Calculations on Fe7Pt4Ga (Pmmm) (double counting: fixed, bands: pbesol, kelvin: 600) with PBEsol+DMFT at 600 K with a fixed double counting, paramagnetic yield a DMFT gap in the paramagnetic phase of 0.0 eV, a maximum persistent local moment μ_loc (one Cartesian component, paramagnetic DMFT) of 2.58 μB and a max. local √⟨m_z²⟩ (DMFT) of 2.80 μB.

With DFT-r2SCAN, we obtain for Ca3MoO5 (Cc) an E_form of -2.82 eV per atom.

With HSEsol, we obtain for betaII-Li3VO4 a calculated E_gap of 5.92 eV. As measured, it has an optical gap of 3.87 eV (single crystal, UV-visible transmission edge).

Calculations on LaRhB (Cmmm) with DFT-r2SCAN yield an E_form of -0.66 eV per atom.

Calculations on W3Ru3Cd (Pbcm) with DFT-r2SCAN yield a magnetic moment per atom of 0.00 Bohr magnetons per atom.

Calculations on SrSc2TiS6 (C2/m) with r2SCAN+rVV10 yield a calculated E_gap of 1.12 eV.

With r2SCAN+rVV10, we obtain for KNO (Imm2) a magnetic moment per atom of 0.00 Bohr magnetons per atom.

Calculations on Zr3Nb2Ge3 (P63/mcm) with DFT-r2SCAN yield a magnetic moment per atom of 0.00 Bohr magnetons per atom.

Calculations on Ba2ZrPoO6 (Fm-3m) with DFT-r2SCAN yield a shear modulus G of 78 GPa and a Young's modulus of 197 GPa.

With DFT-r2SCAN, we obtain for the TiNiP(013) surface (Pnma) (spin-paired calculation) a specific surface energy of 2.03 J/m2.

With DFT-r2SCAN, we obtain for Mn4Zn3Ga (Im-3m) a shear modulus G of 43 GPa and a Young's modulus of 110 GPa.

Calculations on Au2RuO5 (Cmmm) with DFT-r2SCAN yield a maximum local moment m_max of 0.58 μB, a volume magnetization μ0M of 0.00 T and an E(lowest non-FM order) − E(FM) of -46 meV per magnetic atom.

With DFT-r2SCAN, we obtain for Fe5Ni5Si6 (Amm2) a mean atomic volume of 11.2 Å3/atom.

Calculations on ScCrF5 (P21/c) with r2SCAN+U yield a density ρ of 3.07 g/cm3 and an E_compound − E_competing phases of 24 meV per atom.

Calculations on Sc4Mg3Ag3 (R-3m) with DFT-r2SCAN yield a mean atomic volume of 20.7 Å3/atom.

With DFT-r2SCAN, we obtain for SrVN2 (P4/nmm) a density ρ of 4.99 g/cm3, an E_compound − E_competing phases of 97 meV per atom and a cohesive energy of 5.27 eV per atom.

With r2SCAN+rVV10, we obtain for Sb2Se2S (R-3m) a density ρ of 5.50 g/cm3, an E_compound − E_competing phases of 24 meV per atom and a cohesive energy of 3.09 eV per atom.

With DFT-r2SCAN, we obtain for SrHf2CoP4 (P2/m) a magnetic moment per atom of 0.00 Bohr magnetons per atom.

Calculations on PdZrO3 (P4/mmm) with DFT-r2SCAN yield a density ρ of 5.54 g/cm3, an E_compound − E_competing phases of 270 meV per atom, a cohesive energy of 5.87 eV per atom and a DOS at the Fermi level of 0.07 per eV per atom.

Calculations on cubic pyrochlore Ca2Os2O7 with DFT-HSE06 yield a maximum local moment m_max of 1.29 μB, a volume magnetization μ0M of 0.00 T and an E(lowest non-FM order) − E(FM) of -188 meV per magnetic atom.

Calculations on HgSnAs2 (R-3m) with DFT-HSE06 yield a calculated E_gap of 0.00 eV.

Calculations on Sr3ScTiO6 (R-3c) with DFT-r2SCAN yield a mean atomic volume of 13.8 Å3/atom.

Calculations on Be3Zn3P4 (Pmm2) with AFQMC on cohesion (against r2SCAN) yield a cohesive energy correction ΔE_coh from AFQMC of -0.07 eV per atom.

Calculations on Ti2VMoTe5 (P21/m) with r2SCAN+rVV10 yield a mean atomic volume of 24.6 Å3/atom.